Calculated properties

formula, space group, system, method, remark, result, expt.
orthorhombic Ca3 N3 V1, Cmcm, -, GW (G₀W₀@r2SCAN), -, calculated band gap 1.7 eV, -
monoclinic Fe1 O6 Sr1 Te1, C2, -, r2SCAN+U, -, calculated least direct gap 0.59 eV; calculated band gap with spin-orbit coupling 0.49 eV, -
tetragonal Cs2 Hg6 S7, P4₂nm, -, r2SCAN+rVV10, -, volume 27 Å³/atom, "volume 27.62 Å³/atom (215 K, diffraction)"
monoclinic Ag7 K1 O28 P8, C2, -, r2SCAN, -, density 4.40 g/cm³; energy above competing phases 33 meV/atom; cohesive energy 4.52 eV/atom, -
Y27SbN26, Fm-3m, -, HSE06, -, magnetic moment 0.0 μB/atom, -
orthorhombic Cu5 Pd5 Y2, Pmmm, -, r2SCAN, -, surface energy of the lowest termination of the easiest face 1.48 J/m², -
CoSb2-type rhodium diphosphide, -, -, r2SCAN, -, bulk modulus 181 GPa, -
trigonal O1 Ti3, P3̄1c, -, RPBE, -, adsorption energy of H by RPBE -0.89 eV, -
LiIrO3, Cmcm, no spin, r2SCAN, -, density 8.15 g/cm³; cohesive energy 4.63 eV/atom; states at Fermi level 0.539 per eV per atom, -
orthorhombic Ga6 Pd1, Cmcm, (100) surface plane, r2SCAN, -, surface energy 0.7 J/m2, -
tetragonal Ge1 Ti1 Zn2, P4/mmm, (110) surface plane, PBEsol, -, work function 4.1 eV, -
tetragonal Ho1 Rh2 Si2, I4/mmm, -, r2SCAN, -, volume 16 Å³/atom, volume 15.94 Å³/atom (diffraction)
orthorhombic Cu2 Se1 Si1 Te2, Cmc2₁, -, HSE06, -, calculated least direct gap 1.20 eV; calculated band gap with spin-orbit coupling 0.95 eV, -
orthorhombic As1 Pd1 Zr1, Pmmn, (111) surface plane, r2SCAN, -, surface energy 1.4 J/m2, -
triclinic Co4 Fe7 Ga1, P1̄, (12̄0) surface plane, r2SCAN, -, work function 4.8 eV, -
Bi(N3)3, R-3, -, G₀W₀@r2SCAN, -, calculated band gap by G0W0 4.37 eV, -
rhombohedral Br12 La7 Te1, R3̄, -, r2SCAN+rVV10, -, bulk modulus 22 GPa, -
Ni2GeO4, Fd-3m, -, r2SCANh, -, magnetic moment 0.0 μB/atom, -
MgZn3O4, Pmn21, -, HSE06, or more, "least vertical distance from the electrons' band to the next, near its edge, in HSE06 3 eV", -
triclinic B2 Ba1 Ge2 Na4 O30 Si10, P1̄, (011̄) surface plane, r2SCAN, may be polar, surface energy 1.2 J/m2, -
monoclinic Cr5 Se8, C2/m, -, r2SCAN+rVV10, -, elongation of the equilibrium shape 1.28; flatness of the equilibrium shape 3.05; share of the equilibrium shape on its main form of face 59 %; mean surface energy of the equilibrium shape 0.44 J/m²; formation energy of a 5 nm particle -0.689 eV per atom; sphericity of the equilibrium shape 0.71, -
MgInGaTe4, I-4, start: r²SCAN, G₀W₀@r2SCAN, -, least direct gap by G0W0 from r2SCAN 2.49 eV; excess of the least direct gap over the band gap by G0W0 from r2SCAN 0.00 eV, -
orthorhombic Cu1 O2 Pb1, Imma, -, r2SCAN, -, volume 14 Å³/atom, -
tetragonal Fe5 Mo5 Na1 O30 Sr9, I4̄, -, r2SCAN+U, -, magnetic moment 0.0 μB/atom, -
triclinic Mg1 O16 Sr1 Zr7, P1, -, r2SCAN0, -, calculated least direct gap 6.57 eV; density 5.40 g/cm³; energy above competing phases 68 meV/atom, -
trigonal Ba5 O14 V5, P3̄m1, -, r2SCAN+U, -, volume 15 Å³/atom, -
tetragonal Ag8 Cu8 Re1 Se32 Sn7 Zn8, I4̄, -, r2SCAN+rVV10, -, shear modulus 19 GPa; Young's modulus 53 GPa, -
monoclinic As2 O9 Zn4, P2₁/c, -, DD-r2SCANH with spin-orbit coupling, -, excess of the least direct gap over the band gap by DD-r2SCANH 0.00 eV, -
Cr3S4-type FeTi₂S₄, -, -, r2SCAN, -, largest atomic moment 3.06 μB; magnetisation 0.00 T; size of the spin polarisation at Fermi level 0.00 %; lead of parallel spins over the best other order -90 meV per magnetic atom, -
cubic Ce1 In3, Pm3̄m, (110) surface plane, r2SCAN, -, surface energy 0.9 J/m2, -
La9Al5S21, P63, (0001) surface, r2SCAN, -, surface energy 0.7 J/m2, -
tetragonal In2 Sb1 Se1, P4/mmm, (210) surface plane, r2SCAN, -, surface energy 0.4 J/m2, -